According to r2SCAN+rVV10, Cs2HgCl2F2 (I4/mmm) has a F 2p orbital occupancy per atom of 5.8 and a mean energy of the filled fluorine 2p states measured from the valence band edge of -2.00 eV. According to r²SCAN, Ba2Pt7Al12 (P-6) has an elastic stiffness constant C11 of 162 GPa, an elastic stiffness constant C12 of 78.1 GPa, an elastic stiffness constant C13 of 92.8 GPa, an elastic stiffness constant C33 of 196 GPa and an elastic stiffness constant C44 of 47.4 GPa. According to r2SCAN+U, Fr2KMn2F7 (I4/mmm) has a Mn–F nearest-neighbor distance of 2.07 Å, a K–F nearest-neighbor distance of 2.95 Å and a Fr–F nearest-neighbor distance of 3.05 Å. According to r2SCAN+rVV10, Sr2GeSe4 (Ama2) has a hole effective mass along the a axis of 1.3 m_0, a mh* along b of 1.3 m_0 and a hole effective mass along [001] of 2.6 m_0. According to r2SCAN shifted to the HSE06 gap, CoAl2Cr3S8 (R3m) has a n⊥c (λ = 589 nm) of 3.23 and a refractive index n in the crystallographic c direction at λ = 589 nm of 3.15. According to r2SCAN+rVV10, C8H16O5Sn (C2/c) has a mean atoms-in-molecules (AIM) basin volume for Sn of 12.3 Å³, a mean atoms-in-molecules (AIM) basin volume for H of 6.5 Å³, a mean atoms-in-molecules (AIM) basin volume for C of 8.5 Å³ and a mean atoms-in-molecules (AIM) basin volume for O of 15.8 Å³. At the r²SCAN level, HfGeAs (P4/nmm) shows a ρλ along the worst axis of 46.1 ×10⁻¹⁶ Ω m². According to r²SCAN, TaVMn4 (F-43m) has a Fermi-level DOS including spin-orbit effects of 0.66 per eV per atom and an atomisation energy per atom including spin-orbit effects of 4.15 eV/atom. At the HSE06 level, Na2NpO2Br4 (C2/m) shows a theoretical VBM–CBM gap of 2.6 eV. According to r²SCAN, La2Pt8Sb (Amm2) has a Vzz(La) of -7.05 ×10²¹ V/m², an EFG asymmetry parameter η at the La site of 0.55, a magnitude of CQ(La) of 35.1 MHz, a La NQR frequency ν_NQR (highest line) of 7.29 MHz, a Vzz(Sb) of 7.66 ×10²¹ V/m² and an EFG asymmetry parameter η at the Sb site of 0.58. At the r²SCAN level, Pd2PtCu3 (Cmmm) shows a N_4d(EF) of Pd in states/(eV·Pd atom) of 0.54, a N_5d(EF) of Pt in states/(eV·Pt atom) of 0.67 and a N_3d(EF) of Cu in states/(eV·Cu atom) of 0.29. At the r²SCAN level, CuAu (Pmma) shows a Cu–Au nearest-neighbor distance of 2.66 Å. At the r²SCAN level, RhSe (R3m) shows a bare intraband plasma frequency ħω_p of 3.25 eV, a lowest of the three principal unscreened plasma energies of 2.44 eV, a lowest plasmon energy of 8.67 eV, a solar absorptivity of the opaque material of 46 %, a visible transmittance T_vis at a film thickness of 10 nm of 23 % and a hyperbolic bandwidth of 0.00 eV. According to HSE06, Cs3OsO5 (Cmcm) has a max. abs. magnetic moment per Os atom (within atomic spheres) of 0.36 Bohr magnetons and a max. abs. magnetic moment per O atom (within atomic spheres) of 0.13 Bohr magnetons. At the r²SCAN level, MgTiO3 (P-1) shows a bulk modulus K of 75 GPa. When MgTiO3 (R-3) is measured, the bulk modulus is 161 GPa (single crystal, high-pressure single-crystal X-ray diffraction). At the r²SCAN level, LaPt2In3 (P6/mmm) shows a Vzz(La) of 10.2 ×10²¹ V/m², an EFG asymmetry parameter η at the La site of 0.00, a magnitude of CQ(La) of 50.7 MHz, a La NQR frequency ν_NQR (highest line) of 10.9 MHz, a Vzz(In) of -11.3 ×10²¹ V/m² and an EFG asymmetry parameter η at the In site of 0.23. At the r2SCAN+rVV10 level, Sr2SiSe2S2 (P21/m) shows an elastic stiffness constant C46 of -2.7 GPa. At the r²SCAN level, Ba2SrV2O8 (R-3m) shows a density of states effective mass for electrons of 4.9 m_0, a CB effective density of states at 300 K of 2.7e+20 cm⁻³, a ΔE to next CB of 0.21 eV, a mh* of 3.6 m_0, a density-of-states mass md* for holes of 6.1 m_0 and a valence band effective density of states Nv at 300 K of 3.8e+20 cm⁻³. At the r2SCAN+rVV10 shifted to the HSE06 gap level, C11H12F2O4 (C2) shows a n∞ of 1.65, an ε∞ of 2.73, a real refractive index (589 nm) of 1.68, a zero-frequency electronic birefringence Δn(0) of 0.068, a double refraction for 589 nm light of 0.073 and an Abbe number of 35. At the r²SCAN level, Y2RhSb (Amm2) shows an E_f of -1.0 eV/atom. According to r2SCAN+U, CaCrF4 (I4/mcm) has a VBM offset between the two spin channels of 4.12 eV and an absolute difference between majority- and minority-spin CBM energies of 0.22 eV. According to r2SCAN+rVV10, NaGaGeTe3 (Cmcm) has a Re(ε) at 633 nm of 20 and an imaginary permittivity ε″ at 633 nm of 6.9. At the r²SCAN level, La2RhAgAu (P21/m) shows an Ag 4d orbital occupancy per atom of 9.8, a barycentre of the filled part of the Ag 4d band referenced to the Fermi energy of -4.76 eV, an Au 5d orbital occupancy per atom of 9.6 and a barycentre of the filled part of the Au 5d band referenced to the Fermi energy of -4.88 eV. According to r2SCAN+rVV10, Ca(ClO2)2 (Ccce) has an electron band mass of 0.76 m_0.